Simulation summary

crystal	symmetry	system	lab value	theory	remark	computed bandgap [eV]
monoclinic PtPdSi₂S₆	#8	-	-	HSE06	-	2.34
scheelite-type VScO₄	#88	-	VScO4 (I41/amd): optical gap = 3.49 eV (77 K, lowest band of the luminescence excitation spectrum)	LDA	-	2.45
monoclinic Rh₂YCeP₂	#7	-	-	HISS	-	0.00
orthorhombic RhGeTe	#61	-	-	LDA	-	0.24
TaAu5	-	(10-10) film, about 13 Å thick ({11-20} on the underlying hexagonal axes), with Pd for the outermost Au	-	r2SCAN	-	0.00
PtNiCuRu	Imm2	-	-	r²SCAN-L	-	0.00
monoclinic AlIn₂P₃(010)	#8	18.3 Å film	-	PBEsol	-	1.03
FeCo3Ni12	Amm2	-	-	HISS	-	0.00
AlCrTaC	-	(101̄0)-oriented film, about 8 Å thick (on the ordered crystal's own axes)	-	HSE06	-	0.00
CaCuSi2	Cmcm	-	-	HSE06	-	0.00
InBi	P63mc	-	-	SOGGA	-	0.00
orthorhombic SrBa₂Na₃AsSb₂	#38	-	-	DD-r²SCANH	-	1.69
monoclinic Ir₃Ba₂O₈(110)	#12	16.7 Å film	-	LDA	-	0.00
monoclinic CoIr₂(100)	#12	9.3 Å film	-	HSE06	-	0.00
orthorhombic NiHfGe	#62	-	-	HSE06	-	0.00
tetragonal NiMgSi(100)	#129	3.8 Å film	-	HSE06	-	0.00
monoclinic GaCdCuS₃(010)	#8	7.7 Å film	-	r2SCAN	-	1.58
hexagonal InPd₃(0001)	#194	6.8 Å film	-	MS-PBEl	-	0.00
Hf5RuRh4	-	(110) film, about 9 Å thick, with Co for the outermost Rh	-	HISS	-	0.00
tetragonal AgPtY₂	#123	-	-	r2SCAN	-	0.00
monoclinic ordered WS₁.₅Te₀.₅	#10	2D sheet, 2 layers	-	rVV10	-	1.16
Hg3Zn2Te5	I-4m2	-	-	HSE06	-	0.65
trigonal Ni₂RhTe₆(101̄0)	#162	11.6 Å film	-	r²SCAN+rVV10	-	0.00
tetragonal ZrYGe(100)	#129	16.5 Å film	-	HSE06	-	0.00
monoclinic Al₄Ni₂PtCu	#12	-	-	HSE06	-	0.00
tetragonal Al₂Zn₂Ca	#139	-	-	PBEsol	doubtful: it relaxed to a cell whose proportions differ from the given one's by over 8%	0.00
monoclinic IrFe₂(110)	#12	7.9 Å film	-	HSE06	-	0.00
orthorhombic Mo₆NbTa₅(001)	#71	13.5 Å film	-	HSE06	-	0.00
Zr2Ge	-	(100) film, about 10 Å thick, with Sc for the outermost Zr	-	HISS	-	0.00
TiTaSb	I4/mmm	-	-	OFR2	-	0.00
rhombohedral AuMgBa₂	#160	-	-	HISS	-	0.00
tetragonal RuTa₂	#139	-	-	vdW-DF2	-	0.00